Calculated properties

Calculations on lanthanum rhodium arsenide (LaRhAs) in No. 109 with PET-OMat-S (machine-learned potential) yield a mean atomic volume of 22.3 Å3/atom. As measured, it has a volume of 21.84 Å³/atom (diffraction).

Calculations on ordered MgSn0.5Ge0.5O3 in No. 6 (periodic 2/2 multilayer) with PBEsol yield a formation enthalpy of -2.03 eV/atom.

Calculations on an atomically thin sheet of niobium disulphide (bilayer, parallel stacking, S over S) with PBE+D3(BJ) yield a cell length a of 3.306 angstrom, an average distance from each atom to its closest neighbor of 2.467 angstrom, a separation of the outermost nuclei along the surface normal of 9.492 angstrom and a centre-to-centre interlayer spacing of 6.354 angstrom.

Calculations on Sr2SeSO6 in No. 6 (periodic 1/1 multilayer) with revPBE+D3(BJ) yield a hole effective mass mh* harmonically averaged over directions of 2.873 m0.

Calculations on ordered In0.5Ga0.5P0.5Sb0.25As0.25 in No. 156 (periodic 2/2 multilayer) with PBEsol yield a formation enthalpy of -0.16 eV/atom.

Calculations on ZrHfCN in No. 123 with PBEsol yield a Debye temperature ΘD from the average sound velocity of 628.8 K.

With PBEsol, we obtain for alpha-MoSi2 in I4/mmm a density of states within about 0.4 eV of the Fermi energy of 0.122 states/eV per atom.

With optB88-vdW, we obtain for an atomically thin sheet of molybdenum disulphide (double layer, 180° relative rotation, S facing a hollow of the other layer) a VBM depth below vacuum of 5.68 eV.

Calculations on manganese copper cobalt germanide (Mn2CuCoGe2) in No. 187 with PBE yield a cell length a of 4.111 angstrom, a lattice parameter c of 5.272 angstrom, a mass density of 8.128 g/cm³, an average distance from each atom to its closest neighbor of 2.448 angstrom and an average distance between Ge and its 11 nearest neighbours of 2.607 angstrom.

With PBE+D3(BJ), we obtain for an atomically thin sheet of magnesium dichloride (untwisted bilayer, Cl over a subsurface Cl site of the other layer) a cell length a of 3.625 angstrom, an average distance from each atom to its closest neighbor of 2.506 angstrom, a separation of the outermost nuclei along the surface normal of 8.634 angstrom and a centre-to-centre interlayer spacing of 5.873 angstrom.

With PET-OMat-S (machine-learned potential), we obtain for ZrNbCN in Pmm2 (2 + 2 superlattice) a formation enthalpy of -1.09 eV/atom.

Calculations on an atomically thin sheet of SnBiSbTe4 (180°-twisted bilayer with Te directly above non-interfacial Te) with WC yield a VBM depth below vacuum of 4.87 eV.

With PBEsol, we obtain for tin antimonide in No. 191 (periodic 2/2 multilayer) a density of states within about 0.4 eV of the Fermi energy of 0.546 states/eV per atom.

Calculations on ordered ThSi0.5Ge0.5Te in No. 129 (periodic 2/2 multilayer) with r2SCAN (remark: doubtful: the k-mesh, or the interpolation on it, may be too coarse) yield a density of states within about 0.4 eV of the Fermi energy of 0.214 states/eV per atom.

Calculations on AlBP2 in No. 156 with PBEsol yield a mean atomic volume of 15.8 Å3/atom.

With PBE+D3(BJ), we obtain for lanthanum digermanide in No. 191 (remark: doubtful: it includes the strain energy of another functional's geometry) a formation enthalpy of -0.70 eV/atom.

Calculations on TiSeS in No. 164 (periodic 4/4 multilayer) with r2SCAN+D3(BJ) yield a mean atomic volume of 20.4 Å3/atom.

Calculations on a sheet of Ga2SeS (two layers, turned 180°, S over Ga) with HSE06@PBE (remark: doubtful) yield an electron affinity χ of 3.40 eV.

With PBE, we obtain for Mg2AuAgZnCd in No. 187 (periodic 1/1 multilayer) a calculated band gap Eg of 0.00 eV.

Calculations on a sheet of ZrNBr (two layers, turned 180°, Br over N) with r2SCAN+rVV10 yield an electron affinity χ of 4.69 eV.

Calculations on In4AlGaSb6 in P3m1 (1 + 1 superlattice) with PET-OMat-S (machine-learned potential) yield a Voigt–Reuss–Hill shear modulus of 18.48 GPa, a polycrystalline Young's modulus (Hill) of 47.62 GPa, a c11 of 64.94 GPa, a c12 of 25.60 GPa, a c13 of 20.35 GPa and a c33 of 75.31 GPa.

With SevenNet-l3i5 (machine-learned potential), we obtain for the Co-Pt-Cu compound Co2PtCu in No. 10 a bulk modulus of 216 GPa.

With PBE, we obtain for GaAlNAs in P3m1 a calculated band gap Eg of 0.00 eV.

With PBE, we obtain for ordered ScCd0.5Hg0.5InC2 in No. 115 (periodic 1/1 multilayer) a mass density of 6.445 g/cm³, an average distance from each atom to its closest neighbor of 2.412 angstrom, a cell length a of 3.941 angstrom, a lattice parameter c of 11.29 angstrom, an average distance between Cd and its 10 nearest neighbours of 2.664 angstrom and an average distance between Hg and its 10 nearest neighbours of 2.680 angstrom.

With Stillinger-Weber (force field), we obtain for CdHgSTe in R3m a Voigt–Reuss–Hill shear modulus of 21.06 GPa, a polycrystalline Young's modulus (Hill) of 55.10 GPa, a c11 of 71.47 GPa, a c12 of 30.68 GPa, a c13 of 34.75 GPa and a c33 of 91.51 GPa.

With PET-OMat-S (machine-learned potential), we obtain for CoNiSi2Ge2 in No. 99 (periodic 1/1 multilayer) a mean atomic volume of 14.1 Å3/atom.

Calculations on ordered Zr0.5Ti0.5Si0.5Ge0.5 in No. 6 with PET-MAD-S 1.6 (machine-learned potential) yield a mean atomic volume of 16.9 Å3/atom.

Calculations on Sc2In in P63/mmc with AM05 (remark: doubtful: it includes the strain energy of another functional's geometry) yield a formation enthalpy of -0.41 eV/atom.

With rev-vdW-DF2, we obtain for an atomically thin sheet of GeBiSbTe4 (bilayer, 180° twist, Te on top of Ge) (remark: doubtful) an electron affinity χ of 5.36 eV.

Calculations on TaNbSeSTe2 in P3m1 (1 + 1 superlattice) with rev-vdW-DF2 yield a mean atomic volume of 23.9 Å3/atom.

Calculations on ordered CdS0.5Te0.25Se0.25 in No. 115 (periodic 1/1 multilayer) with PET-MAD-S 1.6 (machine-learned potential) yield a Voigt–Reuss–Hill shear modulus of 16.01 GPa, a polycrystalline Young's modulus (Hill) of 43.44 GPa, a c11 of 77.83 GPa, a c12 of 30.33 GPa, a c13 of 44.06 GPa and a c33 of 61.06 GPa.

With PBEsol, we obtain for FeCoPd in P3m1 a formation enthalpy of 0.10 eV/atom.